Calculated properties

formula  space group  system  method  remark  theoretical band gap [eV]  measured
ScAlN2  Pmn21  Pm order with 50% unlike pairs  DFT-PBEsol  -  2.36  -
Zr₂FeBiTe₂  #115  -  DFT-PBEsol  -  0.00  -
zinc silicon nitride  #156  -  HSE06@PBE  -  2.23  -
Ba3Pb3V4S16  C2/m  -  TPSS  -  1.02  -
Co₃Sn₂S₂  #166  ferromagnetic configuration  PBE+D2  -  0.00  Co3Sn2S2 (R-3m): band gap = 0 eV (metallic, no gap)
CsPbI2Br  Pmmm  started as Pmmm  GW (G0W0 from PBE)  -  3.12  -
Rb₁₂IClBr₁₀  #12  under 3 GPa pressure  TPSS  -  4.47  -
ordered SnS₀.₆Se₁.₄  #8  -  HSE06@PBE  -  1.22  -
Na₅LiS₆  #38  under biaxial strain of +1.6% in the (010) plane  DFT-PBE  -  0.68  -
WMo2N3  P-6m2  +2% biaxial strain in the (11-20) plane  DFT (LDA)  -  0.00  -
ordered Ga₀.₅Al₁.₅O₃  #8  +1.6% [001] uniaxial strain  HSE06@PBE  -  5.60  Ga0.5Al1.5O3 (alloy, R-3c): band gap = 7.88 eV (film, XPS energy-loss onset)
ordered CaZr₀.₅Ti₀.₅O₃  #25  constrained to the Pb₂ZrTiO₆ lattice  DFT-PBE  -  2.74  -
InVTe₄  #187  non-spin-polarized  LDA (VWN)  -  0.00  -
PbFe₂SnO₆  #123  under 1.5 GPa pressure  DFT-PBEsol  -  0.00  -
Sb2STe2  -  sheet, +2.25% biaxial strain in its plane  PBE+D3  doubtful: the k-points may have missed a band edge, or a crossing of bands  0.73  -
ZrSi₂O₆  #21  +2.4% biaxial strain parallel to (001), zero out-of-plane strain  DFT-PBEsol  -  4.91  -